Calculated properties

Within RPBE, Li2GeO3 [Cmc21] (compare: structure) is found to have a V_0 (RPBE) of 11.50 A^3/atom and a formation energy computed using the RPBE functional of -1.846 eV per atom. In experiments on it, the volume is 10.66 Å³/atom (diffraction). Ba₃Ac₂Sb₂Se₃ [R3m] (compare: mixture) was studied in RPBE, where its V_0 (RPBE) equals 39.47 A^3/atom and its formation energy computed using the RPBE functional equals -1.674 eV per atom. Within RPBE, Li₂AgBi [F4̄3m] (compare: mixture) is found to have a V_0 (RPBE) of 20.85 A^3/atom and a formation energy computed using the RPBE functional of -0.350 eV per atom. In experiments on it, the volume is 19.10 Å³/atom (diffraction). Li₂HfO₃ [C2/c] (compare: structure) was studied in RPBE, where its V_0 (RPBE) equals 10.64 A^3/atom and its formation energy computed using the RPBE functional equals -2.622 eV per atom. Measurements on it find a formation enthalpy of -1774 kJ/mol (monoclinic, 298 K). NaMnF₄ [C2/m] (compare: structure) was studied in RPBE, where its V_0 (RPBE) equals 15.07 A^3/atom, its formation energy computed using the RPBE functional equals -2.557 eV per atom and its largest magnetic moment on any atom in GGA-RPBE equals 3.17 Bohr magnetons. When NaMnF4 (P21/c) is measured, the volume is 12.81 Å³/atom (diffraction). LiPtAl2 [Fm-3m] (compare: elements) was studied in RPBE, where its V_0 (RPBE) equals 14.40 A^3/atom and its formation energy computed using the RPBE functional equals -0.802 eV per atom. Measurements on it find a volume of 13.44 Å³/atom (diffraction). Within RPBE, LaZnSn [P6̄m2] (compare: structure) is found to have a V_0 (RPBE) of 27.52 A^3/atom and a formation energy computed using the RPBE functional of -0.620 eV per atom. Na2S [P-62m] (compare: structure) was studied in RPBE, where its V_0 (RPBE) equals 22.64 A^3/atom and its formation energy computed using the RPBE functional equals -0.992 eV per atom. Measurements on Na2S (Fm-3m) find a volume of 23.39 Å³/atom (diffraction). Measurements on Na2S (cubic, Fm-3m) find a formation enthalpy of -372 kJ/mol (298 K). Within RPBE, Hf2S [P63/mmc] (compare: mixture) is found to have a V_0 (RPBE) of 19.98 A^3/atom and a formation energy computed using the RPBE functional of -0.949 eV per atom. Within RPBE, Ca₂SbF₄ [P3̄m1] (compare: mixture) is found to have a V_0 (RPBE) of 21.02 A^3/atom and a formation energy computed using the RPBE functional of -3.226 eV per atom. Within RPBE, Na₄SrSI₄ [Pmmn] (compare: mixture) is found to have a V_0 (RPBE) of 35.51 A^3/atom and a formation energy computed using the RPBE functional of -1.395 eV per atom. cubic CaZrF₆ (compare: mixture) was studied in RPBE, where its V_0 (RPBE) equals 20.68 A^3/atom and its formation energy computed using the RPBE functional equals -3.787 eV per atom. 1T-Li₂MnO₂ (compare: mixture) was studied in RPBE, where its V_0 (RPBE) equals 9.73 A^3/atom, its formation energy computed using the RPBE functional equals -1.521 eV per atom and its largest magnetic moment on any atom in GGA-RPBE equals 4.17 Bohr magnetons. Experiment gives it a volume of 9.38 Å³/atom (diffraction). OsGe₄P₄ [P1] (compare: mixture) was studied in RPBE, where its V_0 (RPBE) equals 18.98 A^3/atom and its formation energy computed using the RPBE functional equals -0.147 eV per atom. Within RPBE, cubic Laves phase CaNi₂ (compare: unasked) is found to have a V_0 (RPBE) of 16.16 A^3/atom, a formation energy computed using the RPBE functional of -0.161 eV per atom and a largest magnetic moment on any atom in GGA-RPBE of 0.00 Bohr magnetons. KAl(SO₄)₂ [P3̄m1] (compare: structure) was studied in RPBE, where its V_0 (RPBE) equals 15.45 A^3/atom and its formation energy computed using the RPBE functional equals -1.673 eV per atom. Experiment gives KAl(SO4)2 (P321) a volume of 12.72 Å³/atom (diffraction). Within RPBE, Sr2LuSbO6 [Fm-3m] (compare: structure) is found to have a V_0 (RPBE) of 14.78 A^3/atom and a formation energy computed using the RPBE functional of -2.431 eV per atom. MgCuAl₂ [Cmcm] (compare: elements) was studied in RPBE, where its V_0 (RPBE) equals 17.06 A^3/atom and its formation energy computed using the RPBE functional equals -0.180 eV per atom. Measurements on it find a volume of 16.55 Å³/atom (diffraction) and a formation enthalpy of -63.3 kJ/mol. Within RPBE, ZrCuSiP [P4/nmm] (compare: mixture) is found to have a V_0 (RPBE) of 15.64 A^3/atom and a formation energy computed using the RPBE functional of -0.700 eV per atom. ZrSe₂S [Pnma] (compare: elements) was studied in RPBE, where its V_0 (RPBE) equals 28.69 A^3/atom and its formation energy computed using the RPBE functional equals -1.066 eV per atom. Zn(OH)₂·2H₂O [C2] (compare: mixture) was studied in RPBE, where its V_0 (RPBE) equals 9.55 A^3/atom and its formation energy computed using the RPBE functional equals -0.962 eV per atom. Within RPBE, Bi₄O₅Se [P2/c] (compare: mixture) is found to have a V_0 (RPBE) of 21.83 A^3/atom and a formation energy computed using the RPBE functional of -0.926 eV per atom. Within RPBE, MgAgSb [Cmcm] (compare: mixture) is found to have a V_0 (RPBE) of 24.03 A^3/atom and a formation energy computed using the RPBE functional of -0.155 eV per atom. Experimentally, MgAgSb (I-4c2) has a volume of 22.27 Å³/atom (diffraction). Within RPBE, K₂TiSiO₅ [C2/m] (compare: mixture) is found to have a V_0 (RPBE) of 19.72 A^3/atom and a formation energy computed using the RPBE functional of -2.486 eV per atom. NiPdTe₂ [P3̄m1] (compare: elements) was studied in RPBE, where its V_0 (RPBE) equals 20.92 A^3/atom and its formation energy computed using the RPBE functional equals -0.219 eV per atom. Ca₂PtAu [Fm3̄m] (compare: structure) was studied in RPBE, where its V_0 (RPBE) equals 23.81 A^3/atom and its formation energy computed using the RPBE functional equals -0.825 eV per atom. Li₂AuCl₃ [R3̄m] (compare: mixture) was studied in RPBE, where its V_0 (RPBE) equals 22.55 A^3/atom and its formation energy computed using the RPBE functional equals -1.256 eV per atom. CuNiO₂ [P3₁21] (compare: mixture) was studied in RPBE, where its V_0 (RPBE) equals 9.98 A^3/atom, its formation energy computed using the RPBE functional equals -0.439 eV per atom and its largest magnetic moment on any atom in GGA-RPBE equals 1.21 Bohr magnetons. CaBe2N2 [P-3m1] (compare: structure) was studied in RPBE, where its V_0 (RPBE) equals 9.47 A^3/atom and its formation energy computed using the RPBE functional equals -0.847 eV per atom. In the lab, CaBe2N2 (I4/mcm) shows a volume of 10.64 Å³/atom (diffraction). Ni₆Be₃Si₂ [R3̄m] (compare: mixture) was studied in RPBE, where its V_0 (RPBE) equals 10.18 A^3/atom and its formation energy computed using the RPBE functional equals -0.457 eV per atom. Within RPBE, LaNiAl₂ [Cmcm] (compare: elements) is found to have a V_0 (RPBE) of 20.51 A^3/atom and a formation energy computed using the RPBE functional of -0.578 eV per atom. Within RPBE, CsRbAu₂ [C2/c] (compare: mixture) is found to have a V_0 (RPBE) of 44.99 A^3/atom and a formation energy computed using the RPBE functional of -0.342 eV per atom.